DFT results

Nb₃S₂ in I4/mmm was studied in rev-vdW-DF2, where its near-Fermi-level density of states (DOS, window half-width ≈ 0.4 eV) equals 0.558 states/eV per atom.
Within SOGGA11, ZrAuCuAl in F-43m (on the lattice of ZrNiCuAl) is found to have a lowest zone-center optical phonon frequency (negative if imaginary) of 123.4 cm-1.
W₂Ti₂Ge₃Si₅ in P4mm was studied in PBEsol, where its formation energy from the elements equals -0.36 eV/atom.
Experiment gives LaScO3 (Pnma) a volume of 13.31 Å³/atom (diffraction). LaScO₃ in R3̄ was studied in PET-MAD-S 1.6 (machine-learned potential), where its V/N equals 14.3 Å³ per atom.